Formula & Space group & Case & Functional & Remark & Highest Γ-point phonon frequency [cm^-1] & experimental value \\
\hline
Cr3Mn3Ir2 intermetallic & P-6m2 & - & SevenNet-l3i5 (machine-learned potential) & without LO-TO splitting & 262 & - \\
Cd3S2Se & P3m1 & - & PET-OMAD-S (machine-learned potential) & without LO-TO splitting & 288 & - \\
half-Heusler NiLuSb & F-43m & +3.6% biaxial strain in the (111) plane & MACE-MPA-0 (machine-learned potential) & without LO-TO splitting & 187 & - \\
CoRhNiAl3 intermetallic & P4mm & - & PET-OMat-S (machine-learned potential) & without LO-TO splitting & 373 & - \\
AlCNi3 & Pm-3m & - & LDA & without LO-TO splitting & 689 & - \\
CsCl-type ZnTi & - & +1.6% biaxial strain in the (001) plane, other dimensions held & WC & without LO-TO splitting & 237 & - \\
CuBS2 & I-42d & -1.2% biaxial strain in the (001) plane & PBEsol & without LO-TO splitting & 663 & - \\
2H-SnS2 & P-3m1 & +3.6% shear strain between [1-100] and [0001] & vdW-DF-cx & without LO-TO splitting & 330 & unstrained SnS2 (P-3m1): highest zone-centre phonon 339 cm⁻¹ (single crystal, room-temperature far-infrared reflectivity) \\
titanium selenide (TiSe2) & - & two-dimensional crystal & GFN1-xTB (tight binding) & without LO-TO splitting & 243 & - \\
InBP2 & P3m1 & - & MACE-MPA-0 (machine-learned potential) & without LO-TO splitting & 584 & - \\
ordered In0.25Ga0.75As & Amm2 & - & PBE & without LO-TO splitting & 240 & - \\
GeSb2Te4 & - & sheet & WC & without LO-TO splitting & 178 & - \\
ordered Hf0.5Zr0.5O2 & P-4m2 & +3% biaxial strain in the (100) plane, other dimensions held & PBEsol & without LO-TO splitting & 618 & - \\
rock-salt ScN & Fm-3m & - & PBE & without LO-TO splitting & 292 & ScN (Fm-3m): highest zone-centre phonon 340.7 cm⁻¹ (film, spectroscopic ellipsometry) \\
In3NTe3 & P-62m & - & PET-OMat-S (machine-learned potential) & without LO-TO splitting & 520 & - \\
SnCSi6 & R3m & - & PBEsol & without LO-TO splitting & 568 & - \\
CdSiNSb & P3m1 & +0.75% uniaxial strain along [1-100] & MACE-MPA-0 (machine-learned potential) & without LO-TO splitting & 784 & - \\
Sc2AlN3 & P-3m1 & +1.6% uniaxial strain along [0001] & CHGNet 0.3.0+D3(BJ) (machine-learned potential) & without LO-TO splitting & 638 & - \\
Ti2GeO & Cmmm & - & MACE-MPA-0 (machine-learned potential) & doubtful: it relaxed to a cell whose proportions differ from the given one's by over 8%; without LO-TO splitting & 470 & - \\
beryllium chloride (BeCl2) & Ibam & on the lattice of BeBr2 & r²SCAN+D3(BJ) & without LO-TO splitting & 651 & - \\
zinc-blende GaN & F-43m & +2.4% uniaxial strain along [001], other dimensions held & PET-OMAD-S (machine-learned potential) & without LO-TO splitting & 514 & unstrained GaN (F-43m): highest zone-centre phonon 552 cm⁻¹ \\
Al4P3As & Amm2 & on the lattice of Al4P3Sb & PBE & without LO-TO splitting & 383 & - \\
manganese ruthenium cobalt silicide (MnRuCo2Si2) & P-3m1 & - & PET-OMat-S (machine-learned potential) & without LO-TO splitting & 342 & - \\
ordered Ge0.5Sn2.5N4 & Pm & - & PET-MAD-S 1.6 (machine-learned potential) & without LO-TO splitting & 816 & - \\